Calculated properties

| Formula | Symmetry | observed | Functional | Volume [Å³ per atom] |
|---|---|---|---|---|
| B2 ZrCu | - | - | PBE | 17.5 |
| CsTlO2 | R-3m | - | r2SCAN | 18.4 |
| LiSrPt | Pnma | - | r2SCAN | 22.5 |
| NaAg2YCl6 | R-3 | - | r2SCAN+rVV10 | 25.0 |
| KLiPdSb2 | Cmcm | - | r2SCAN+rVV10 | 25.7 |
| Ti2CS | P63/mmc | volume 12.49 Å³/atom (diffraction) | r2SCAN | 12.5 |
| Pa5Sb4 | P63/mcm | - | r2SCAN+rVV10 | 25.5 |
| RbTlBr2 | Fm-3m | - | r2SCAN+rVV10 | 32.2 |
| CsCd2 | Cmcm | - | r2SCAN | 35.6 |
| K2ZnSiSe4 | I-42m | - | r2SCAN | 25.9 |
| alpha-BeO | - | volume 6.90 Å³/atom (diffraction) | r2SCAN | 6.8 |
| BaTh2Pd3P3 | P-6m2 | - | r2SCAN | 21.7 |
| Sr3Pd3GeP2 | P-6m2 | - | r2SCAN+rVV10 | 22.5 |
| KBaInAs2 | Ima2 | - | HSE06 | 33.2 |
| zinc-blende LiI | F-43m | LiI (Fm-3m): volume 27.00 Å³/atom (diffraction) | r2SCAN+rVV10 | 32.1 |
| KCrSnS4 | Pm | - | r2SCAN+rVV10 | 24.1 |
| Y2Mg3Pd | P4/mmm | - | PBEsol | 23.6 |
| Zn2SnS3 | Pnma | - | r2SCAN | 21.8 |
| Sr5As3 | P63/mcm | - | r2SCAN+rVV10 | 31.3 |
| TaW2B2 | P4/mbm | - | r2SCAN | 11.8 |
| RbBa(CO3)F | Imm2 | - | r2SCAN | 18.7 |
| Y2MgO4 | Fd-3m | - | r2SCAN | 14.3 |
| Tl2LuPtTe4 | R-3m | - | rev-vdW-DF2 | 30.3 |
| Hf2N2Cl | P-3m1 | - | r2SCAN+rVV10 | 15.3 |
| TlSbO3 | R-3 | TlSbO3 (P6322): volume 17.40 Å³/atom (diffraction) | HSE06 | 20.5 |
| anti-litharge CuI | - | CuI (F-43m): volume 29.08 Å³/atom (diffraction) | optB86b-vdW | 26.2 |
| Lu2YS4 | C2/m | - | PBEsol | 22.3 |
| NH4In2Br3 | P2 | - | r2SCAN | 19.7 |
| ScZrTc2 | Fm-3m | - | r2SCAN | 17.2 |
| RhSiS | P21/c | - | r2SCAN | 15.8 |
| Sn2GeBr6 | C2/m | - | r2SCAN+rVV10 | 29.4 |
| RbOH | Cmc21 | - | r2SCAN | 15.7 |